| Crystal | Symmetry | System | experimental value | Method | Atomic volume [Å³/atom] |
|---|---|---|---|---|---|
| MgGeP2 | I-42d, #122 | - | - | DFT-PBEsol | 21.9 |
| chalcopyrite InAgS2 | I-42d, #122 | uniaxial [110] strain of -0.5% | unstrained InAgS2 (I-42d): volume 24.16 Å³/atom (diffraction) | DFT-HSE06 | 24.7 |
| Cu12NbTi2 | I4/m, #87 | under an applied pressure of 5 GPa | - | PET-OMat-S (machine-learned potential) | 12.4 |
| Au3CuNi8 | P-6m2, #187 | under an applied pressure of 1.5 GPa | - | EAM (force field) | 12.7 |
| Cu2Al3 | P-3m1 | +0.8% uniaxial strain along [1-100] | - | vdW-DF-cx | 15.0 |
| TlInBr6 | R-3, #148 | - | - | DFT (LDA) | 27.7 |
| Al4CdP4Te | R3m, #160 | - | - | DFT-r2SCAN | 22.7 |
| ZnS | P4_2/mnm, #136 | - | ZnS (P63mc): volume 19.81 Å³/atom (diffraction) | PET-OMat-S (machine-learned potential) | 21.2 |